First-principles data

A two-dimensional structure of ordered In₀.₅Ga₀.₅Se (biaxial in-plane strain ε = +1.5%) was studied in PET-MAD-S 1.6+D3(BJ) (machine-learned potential) (remark: without LO-TO splitting), where its top zone-centre optical mode equals 265 1/cm.
When unstrained Nb2MgSr3O9 (P-3m1) is measured, a = 5.681, c = 6.942 Å (powder X-ray diffraction). When unstrained Nb2MgSr3O9 (hexagonal perovskite, P-3m1) is measured, the density is 5.378 g/cm³ (ceramic, X-ray density). Within DFT-PBE, Nb₂MgSr₃O₉ [P3̄m1] (+1% uniaxial deformation along [112̄0]) is found to have an a-axis length of 5.708 Å, a unit-cell edge length c of 6.988 Å, a density ρ of 5.164 g/cm3, a nearest-neighbor distance averaged over all atoms of 2.142 Å, a minimum first-shell distance around Sr of 2.809 Å and a distance from Sr to its farthest first-shell neighbor of 2.910 Å.
PbZrBa₂O₆ [P4/mmm] ((110) in-plane biaxial strain of +1%, no out-of-plane cell relaxation) was studied in HSE06@PBE (remark: doubtful: the step to a band edge, which was taken from another method's bands, may not hold here), where its calculated Eg equals 2.49 eV.
Pb₂Ge₂Se₃Te₃ [Cm] (+4.5% uniaxial deformation along [010]) was studied in DFT (LDA), where its atomic volume equals 26.4 A^3/atom.
Mo₃NbTaTi [Cmm2] was studied in DFT (r2SCAN), where its distance from Ta to its farthest first-shell neighbor equals 2.815 Å.
Co₅CuTe₈ [F4̄3m] was studied in vdW-DF-C09, where its electronic density of states near the Fermi level (within about 0.4 eV) equals 0.570 states/eV per atom.
Within GFN1-xTB (tight binding), Ge₅Si [P3̄m1] (ε_biax = -2% in the (0001) plane) is found to have an atomic volume of 23.3 A^3/atom.
When MoSi2 (I4/mmm) is measured, the volume is 13.42 Å³/atom (diffraction). Within DFT-PBEsol, MoSi2 [Fm-3m] is found to have an atomic volume of 16.3 A^3/atom.
Pt₃PbS₄ [Pmmm] was studied in MS2 (remark: doubtful: it includes the strain energy of another functional's geometry), where its formation energy per atom equals -0.21 eV/atom.
ReMo₃S₈ [Pmm2] (uniaxial strain ∥ [001]: +1%, transverse dimensions constant) was studied in rev-vdW-DF2 (remark: doubtful: a control may not isolate what it is meant to, or may not be quite as described), where its electronic density of states near the Fermi level (within about 0.4 eV) equals 0.237 states/eV per atom.
Within GFN1-xTB (tight binding), ordered Ge₀.₂₅Si₀.₇₅C [P3m1] (ε_biax = +0.75% in the (0001) plane) is found to have a strain-induced change in total energy of 1.859 meV atom⁻¹ and a mean in-plane normal stress in the tension-positive convention of 3.408 GPa.
Within DFT-PBE, Pb2ZrSnO6 [P4/mmm] is found to have a calculated Eg of 2.37 eV.
Within PBEsol+D3(BJ), SnLiKN₂ [P4̄m2] (ε_biax = +1% in the (100) plane) is found to have a strain-induced change in total energy of 1.180 meV atom⁻¹ and a mean in-plane normal stress in the tension-positive convention of 1.265 GPa.
Tl2CuInCl6 [P-3m1] was studied in hybrid DFT (HSE06), where its calculated Eg equals 2.92 eV.
Within PET-MAD-S 1.6 (machine-learned potential), Li2CuBi [Fm-3m] (at 12 GPa) is found to have a lowest zone-center optical phonon frequency (negative if imaginary) of 77.42 1/cm.
ZnSiN₂ [R3m] was studied in revPBE, where its orientationally averaged effective hole mass (harmonic average) equals 0.485 m0.
Within vdW-DF2, LuTaO4 [I-4m2] (remark: doubtful) is found to have an electron effective mass of 0.51 m0.
BaLi2S2 [P-3m1] was studied in DFT-PBE, where its formation energy per atom equals -1.61 eV/atom.
Ni3Fe [R-3m] (+2% uniaxial strain along [11-20]) was studied in EAM (force field), where its strain-induced change in total energy equals 2.023 meV atom⁻¹ and its σ_uniaxial (tensile > 0) equals 2.735 GPa.
Ge₄SnSiN₈ [R3m] (ε_biax = -0.5% in the (0001) plane) was studied in DFT (r2SCAN), where its electron effective mass equals 0.39 m0.
Experimentally, unstrained Zr2N2S (P-3m1) has a volume of 14.43 Å³/atom (diffraction). Within DFT (r2SCAN), alpha-Zr₂N₂S (ε_biax = +2.4% in the (112̄0) plane) is found to have an atomic volume of 15.0 A^3/atom.
Al₂LuScO₆ [P3̄m1] was studied in PET-OMat-S (machine-learned potential), where its GH equals 95.54 GPa, its Hill-averaged Young's modulus equals 245.1 GPa, its elastic constant C11 equals 290.4 GPa, its elastic constant C12 equals 128.2 GPa, its elastic constant C13 equals 143.0 GPa and its elastic constant C33 equals 281.7 GPa.
Within LAK, alpha-W₂C [P3̄m1] is found to have an electronic density of states near the Fermi level (within about 0.2 eV) of 0.441 states/eV per atom and a Fermi-surface average of vF of 7.275 10⁵ m/s.
ordered PbS₀.₅Te₀.₅ [C2/m] was studied in DFT-PBEsol, where its minimum first-shell distance around S equals 2.898 Å and its distance from S to its farthest first-shell neighbor equals 3.102 Å.
Tl₂CuAgS₄ [I4̄] was studied in MACE-MPA-0 (machine-learned potential) (remark: without LO-TO splitting), where its top zone-centre optical mode equals 264 1/cm.
SnZr₂Mg₄SiN₈ [P1] was studied in SevenNet-0+D3(BJ) (machine-learned potential), where its GH equals 52.34 GPa, its Hill-averaged Young's modulus equals 138.9 GPa, its Poisson's ratio (Voigt–Reuss–Hill average) equals 0.327, its polycrystalline P-wave velocity equals 6.934 km/s, its shear sound speed (polycrystalline) equals 3.514 km/s and its Debye temperature ΘD from the average sound velocity equals 496.4 K.
Within DFT-PBEsol, ordered CdS₀.₅Te₀.₅ [R3m] (remark: without LO-TO splitting) is found to have a top zone-centre optical mode of 259 1/cm.
WTiCN [P3] (pressure: 10 GPa) was studied in DFT-PBE, where its atomic volume equals 10.6 A^3/atom.
Within HSE06@PBE, a two-dimensional structure of GaSbSeTe₂ (remark: doubtful) is found to have an E_vac − E_CBM of 4.42 eV.
Experimentally, unstrained MgSiO3 (enstatite, Pbca) has a density of 3.2 g/cm³ (approximate value). MgSiO₃ [C2/m] (ε_biax = -1.5% in the (100) plane) was studied in DFT (LDA), where its a-axis length equals 12.48 Å, its unit cell dimension b equals 2.840 Å, its unit-cell edge length c equals 5.485 Å, its density ρ equals 3.482 g/cm3, its nearest-neighbor distance averaged over all atoms equals 1.684 Å and its minimum first-shell distance around Si equals 1.586 Å.
TiSi₃O₈ [C2] was studied in WC (remark: doubtful: it includes the strain energy of another functional's geometry), where its formation energy per atom equals -2.89 eV/atom.
Within DFT-PBEsol, Ni₃CoSi₄ [Pm] (ε_biax = +2% in the (100) plane) is found to have an atomic volume of 11.9 A^3/atom.